First-principles data

- ZrTc2 [Fd-3m]: linear response in LDA largest Stoner product 0.47
- Na3AlF6 [R-3]: r2SCAN net magnetization 0.00 μB per atom
- Rb2Nb3Sn5I [P-6m2]: r2SCAN density 4.92 g cm⁻³, crystal binding energy relative to isolated atoms 3.84 eV atom⁻¹, density of states at the Fermi energy 0.435 per eV per atom
- L12 Pt3Sn [Pm-3m]: r2SCAN ΔH_f -0.39 eV atom⁻¹ [measured: formation enthalpy -200.8 kJ/mol, or -0.5204 eV/atom (298 K, direct calorimetry)]
- Rb7Au3W2O8 [P-3m1]: the Bethe-Salpeter equation (on r2SCAN's bands) lowest singlet exciton binding energy from the Bethe–Salpeter equation 0.671 eV, E(first bright exciton) − E(S_1) 0.000 meV, splitting between the lowest singlet and the first non-dark singlet 0.000 meV, first bright exciton's total oscillator strength 0.28 per nm³, lowest bright exciton oscillator strength for optimally polarised light 0.4 per nm³, singlet–triplet energy gap ΔE_ST 411.0 meV
- LuHgSeBr [Cmcm]: r2SCAN+D4 net magnetization 0.00 μB per atom
- Sr2IrN3 [Immm]: rev-vdW-DF2 ΔH_f -0.49 eV atom⁻¹
- MnBe [Pm-3m]: r2SCAN net magnetization 1.39 μB per atom
- Ta3N4 [Pm-3m]: PBE density 12.54 g cm⁻³, formation energy with respect to competing phases 128 meV atom⁻¹, crystal binding energy relative to isolated atoms 7.47 eV atom⁻¹, density of states at the Fermi energy 0.22 per eV per atom
- Hf3CN2 [P-3m1]: r2SCAN density 13.36 g cm⁻³, formation energy with respect to competing phases 17 meV atom⁻¹, crystal binding energy relative to isolated atoms 7.71 eV atom⁻¹, density of states at the Fermi energy 0.26 per eV per atom
- SrAu2(SO4)4 [C2/c]: r2SCAN high-frequency dielectric constant ε_∞ 3.03
- B4 ZnO, gap: G0W0, wavelength: 589, thickness: 500: r2SCAN with independent particles and G0W0's gap, where absorption reaches 1 per μm absorption onset (α = 1 μm⁻¹) 2.89 eV
- CaAgSb [Pnma]: r2SCAN mean atomic volume 24.9 Å³ per atom [measured: volume 24.75 Å³/atom (diffraction)]
- BaInTeF [P4/nmm]: r2SCAN+rVV10 mean atomic volume 28.9 Å³ per atom
- NbSe2Br2 [C2/m]: HSE06+D3 computed band gap E_g 1.57 eV
- Ba2(O2)F2 [C2/m], gap: HSE06, wavelength: 589, thickness: 500: r2SCAN with independent particles and HSE06's gap, at long wavelengths index of refraction n(λ → ∞) at the independent-particle level 1.65, long-wavelength birefringence in the independent-particle approximation 0.078
- Zr2RhIrBi2 [I-42d]: r2SCAN+rVV10, averaged at 300 K mean hole effective mass m_h* 0.56 m0
- LiMgIn [I4mm], wavelength: 800, thickness: 10: PBEsol b* (yellowness/blueness) -3, CIE 1976 a,b chroma 5, solar absorptance α_s (flat surface) 24 %, visible light transmission (VLT) at 10 nm film thickness 12 %, spectral bandwidth of optical hyperbolicity 0.31 eV, reflectance difference between polarizations at 800 nm 14 points
- KNa2NiGe3 [Cmcm]: r2SCAN+rVV10 ΔH_f -0.17 eV atom⁻¹
- SrLa3Cd2 [P4/mmm]: r2SCAN mean atomic volume 33.5 Å³ per atom
- Ca2Mg3Ag [P63/mmc]: r2SCAN ΔH_f -0.18 eV atom⁻¹
- La2CF [R-3m]: r2SCAN density 5.74 g cm⁻³, crystal binding energy relative to isolated atoms 5.74 eV atom⁻¹, density of states at the Fermi energy 0.39 per eV per atom
- CrIr [P4/mmm]: time-dependent r2SCAN TDDFT principal electron energy-loss peak position 29.0 eV
- RbGeBr3 [R3m]: r2SCAN+rVV10, averaged at 300 K mean hole effective mass m_h* 0.11 m0